Simulation summary

SrFe2O6 in P-31m, on the lattice of SrRu2O6 / r2SCAN / net magnetic moment 0.67 μB/atom
ReIn in P6/mmm / r2SCAN / volume 20.4 Å³/atom
In2Al3P5 (indium aluminum phosphide) in I-4m2, no. 119, under an applied pressure of 1 GPa / HSE06 / volume 22.2 Å³/atom
TaMo2S5Se in P3m1, no. 156 / LDA / density of states within about 0.2 eV of the Fermi level 0.280 states/eV per atom
NaLuPo2 in R-3m, +2.4% uniaxial strain along [11-20] / r2SCAN / energy relative to the unstrained cell 3.134 meV/atom / uniaxial stress, positive in tension 1.258 GPa
BaSr2S3 (barium strontium sulfide) in Immm, no. 71 / TPSS / theoretical smallest direct gap 2.648 eV
Cu2SiO3 in Cmc21, no. 36, (100) biaxial strain, ε = +0.8% / HSE06+D3(BJ) / volume 12.6 Å³/atom
HfAu2Zn in P4/mmm / PBEsol / volume 17.0 Å³/atom
LiCdSBr in P3m1, no. 156 / PBEsol / bulk modulus 36 GPa
Ag2HgSnS2Se2 in Fmm2, no. 42, (001) biaxial strain, ε = -2.4% / r2SCAN / lowest optical phonon at the zone centre (negative if imaginary) 14.30 cm⁻¹
Sr2SeS2 in C2/m, no. 12, lattice parameters set to Ba2SeS2 values / HSE06 / theoretical smallest direct gap 2.288 eV
ZrTiPd intermetallic in P4/nmm, no. 129, (001) biaxial strain, ε = +0.8% / rev-vdW-DF2 / volume 17.9 Å³/atom
TiSi (titanium silicide) in Cmcm, no. 63 / r2SCAN / density of states within about 0.2 eV of the Fermi level 0.360 states/eV per atom / mean Fermi velocity 3.450 10⁵ m/s
SiGe5P8 in Cc, no. 9 / PET-MAD-S 1.6 (machine-learned potential) / volume 21.7 Å³/atom
BaWAs3 (barium tungsten arsenide) in C2/m, no. 12, under an applied pressure of 3 GPa / PBEsol (remark: without LO-TO splitting) / highest zone-center phonon frequency 298 cm-1
CdZnAl4O8 (cadmium zinc aluminum oxide) in R3m, no. 160 / r2SCAN (remark: doubtful) / hole mass (harmonic mean over directions) 2.081 m_e
B1 SrS, -0.8% strain applied along the [111] axis / PBEsol / volume 26.5 Å³/atom; vs lab value: unstrained SrS (Fm-3m): volume = 27.14 Å³/atom (diffraction)
HfSiO4 in I-4m2, no. 119 / PBEsol / theoretical band gap 4.91 eV; vs lab value: HfSiO4 (amorphous): band gap = 6.0 eV
anti-CdI2-type Ti2O / EV93 / theoretical band gap 0.00 eV
LaZrPb intermetallic in P4/nmm, no. 129 / r2SCAN / lattice constant a 4.528 Å / lattice constant c 8.785 Å / density 8.064 g/cm³ / mean distance to the nearest neighbour 3.203 Å / mean distance from Pb to its 9 nearest neighbours 3.268 Å
Pb8S3SeTe4 in R-3m, no. 166 / r2SCAN / hole mass (harmonic mean over directions) 0.136 m_e
TiNb5N6 (titanium niobium nitride) in R32, no. 155 / OFR2 / density of states within about 0.4 eV of the Fermi level 0.332 states/eV per atom
TaO (tantalum oxide) in P4/nmm, no. 129, -1.2% strain applied along the [001] axis / PET-MAD-S 1.6 (machine-learned potential) / volume 11.3 Å³/atom; vs lab value: unstrained TaO (Fm-3m): volume = 10.81 Å³/atom (diffraction)
Zn3InAl in P63mc / PBEsol / bulk modulus 68 GPa